Simulation summary

hybrid DFT (HSE06) run on La₃Hg₃Bi₄ [I4̄3d], on the lattice of La3Au3Bi4 finished: computed band-gap energy = 0.0 eV
TM run on CuSnOS [P4/nmm], on the lattice of CuGeOS finished: computed band-gap energy = 0.0 eV
r2SCAN+SOC run on Zr₂VW₃ [P4/mmm] finished: computed band-gap energy = 0.0 eV
DFT (r2SCAN) run on Ta₃WB₄ [Cm], Imm2 order finished: computed band-gap energy = 0.0 eV
DFT (PBEsol) run on Zn₃HfRh₈ [P3m1] finished: computed band-gap energy = 0.0 eV
DFT (PBEsol) run on Si₅Ge₄Sn [Imm2], at 6 GPa finished: computed band-gap energy = 0.0 eV
hybrid DFT (HSE06) run on Ti4Pt2Si3Ge [Amm2] finished: computed band-gap energy = 0.0 eV
hybrid DFT (HSE06) run on Bi₄S₃Te₃ [R3m] finished: computed band-gap energy = 0.7 eV; vs experimental value: Bi2Te1.5S1.5 (alloy, R-3m): band gap 0.2 eV (ARPES at 10-80 K)